First-principles data

Formula, Symmetry, System, Functional, Remark, Calculated energy gap [eV], experiment
Al2O5Si, "C2/c, No. 15", -, HSE06@PBE, -, 7.78, "Al2O5Si (Pnma): band gap 9.1 eV (single crystal, XPS valence edge plus core-level electron energy loss onset)"
GeSe4Sn, -, "ultrathin sheet, +3.2% biaxial strain in its plane", DFT-LDA, -, 0.28, -
Ti3CN2, C2/m, -2% biaxial strain in the (001) plane, DFT (PBEsol), -, 0.00, -
scandium aluminum indium nitride (Sc8AlInN10), "P2/m, No. 10", +1.5% biaxial strain in the (001) plane, HSE06 hybrid DFT, "doubtful: the step to a band edge, which was taken from another method's bands, may not hold here", 1.29, -
AsIn4P3, "Cm, No. 8", -, HSE06@PBE, -, 1.02, -
sodium platinum hydride (Na2PtH4), "I4/mmm, No. 139", -, PBE0@PBE, -, 3.98, -
half-Heusler YNiBi, F-43m, -, HSE06 hybrid DFT, -, 0.33, -
CNaO2, "P2_1/c, No. 14", -, r2SCAN meta-GGA, -, 3.78, -
Br2Cr2OS, "Pmm2, No. 25", -, rev-vdW-DF2, -, 0.20, -
silicon dioxide (SiO2), "P6_222, No. 180", -, GW (G0W0 from PBE), -, 8.65, "SiO2 (hexagonal, P3121): band gap 8.9 eV (direct)"
In2SSe, "P-3m1, No. 164", -1.5% biaxial strain in the (0001) plane, PBE+D3(BJ), -, 0.82, -
GeSi5C6, P31m, +1% biaxial strain in the (10-10) plane, GW (G0W0 from PBE), -, 3.09, -
α-PbO2-type SnO2, Pbcn, -, HSE06@PBE, -, 2.61, "SnO2 (Pbcn): band gap 3.74 eV (film, optical transmission)"
MgB2HfO6, R-3, -, GW (G0W0 from PBE), -, 7.51, -
lead bismuth tin oxide (PbBi2SnO6), "R3, No. 146", +2% biaxial strain in the (10-10) plane, HSE06@PBE, -, 3.14, -
GeO6SiSn, "P1, No. 1", +2.4% biaxial strain in the (010) plane, HSE06@PBE, -, 4.80, -
BeCSeSi, -, "ultrathin sheet, on the lattice of BeSiCTe", RPBE+D3+SOC, -, 0.89, -
Ce2TiO6, P-3m1, -, r²SCAN+rVV10, -, 1.27, -
Ag3Pd3AuSb, Pmmm, -, DFT (PBEsol), -, 0.00, -
tantalum niobium sulfide (TaNbS4), "P-6m2, No. 187", +0.8% biaxial strain in the (0001) plane, rev-vdW-DF2, -, 0.00, -
In6SiS, P-6m2, -, DFT (PBE), -, 0.00, -
PdSe2, Pa-3, -1.5% biaxial strain in the (110) plane, TPSS, -, 0.00, "unstrained PdSe2 (layered pentagonal, Pbca): band gap 0.5 eV (optical transmission and reflection)"
C2GeMn6Pb, "P4/mmm, No. 123", -, r2SCAN meta-GGA, -, 0.00, -
TaNbW2Mo2 intermetallic, "Amm2, No. 38", +1.6% biaxial strain in the (100) plane, DFT (PBEsol), -, 0.00, -
Ga4SSe2Te, "P3m1, No. 156", "-4.5% biaxial strain in the (0001) plane, other dimensions held", DFT-LDA, doubtful: the gap is so narrow that the bands may be crossed or inverted, 0.04, -
ScGaAl2N4, Pm, -, HSE06 hybrid DFT, -, 4.35, -
Sc2GaN3, P-3m1, -, GW (G0W0 from PBE), -, 1.76, -
Pd2GeSi, Pmn21, -0.75% biaxial strain in the (001) plane, DFT-LDA, -, 0.00, -
CGeSi2, "P-4m2, No. 115", -1.6% uniaxial strain along [110], DFT (PBEsol), -, 0.00, -
anti-Th3P4-type La4Sb3, -, "-2.4% uniaxial strain along [111], other dimensions held", DFT (PBE), -, 0.00, "unstrained La4Sb3 (anti-Th3P4 type, I-43d): band gap 0 eV (a metal, no gap)"
NaAuClBr, R3m, -, HSE06@PBE, -, 1.07, -
AsGa2P, "P3m1, No. 156", -, WC, -, 0.80, "AsGa2P (alloy, F-43m): band gap 2.0 eV (300 K)"